Computed values

Calculations on Cs2AgGeBr5Cl (I4mm) with DFT (PBEsol) yield an average volume per atom of 30.3 A^3/atom. Calculations on Ag₃Al₃Co₂ (P4/mmm) with DFT (PBEsol) yield a unit-cell edge length a of 3.017 Å, a c lattice constant of 12.31 Å, a theoretical density of 7.740 g/cm3, an average nearest-neighbor distance of 2.543 Å, a shortest bond length from Al to its first coordination sphere of 2.391 Å and a longest Al–X distance (X = first-shell neighbor) of 3.299 Å. With Stillinger-Weber (force field), we obtain for Cd₈S₆SeTe (Pm) a VRH shear modulus G of 36.35 GPa, an isotropic Young's modulus in the Voigt–Reuss–Hill (VRH) scheme of 90.05 GPa, a VRH Poisson's ratio of 0.239, an isotropic aggregate VP of 4.539 km s⁻¹, a transverse sound velocity vt of the polycrystalline aggregate of 2.659 km s⁻¹ and a θD^el of 295.5 K. With r2SCAN+rVV10, we obtain for Sb₂SnTe₄ (R3̄m) (uniaxial [11̄00] strain of -1.5%) an average volume per atom of 32.5 A^3/atom. Experiment gives unstrained Sb2SnTe4 (R-3m) a volume of 31.94 Å³/atom (diffraction).